How well do first-principles methods describe C12H18NiO4 (P-1)?

### Volume
| source | value | notes |
|---|---|---|
| r2SCAN+rVV10 | 8.36 Å³/atom | calculated |
| lab | 9.21 Å³/atom | 293 K, diffraction |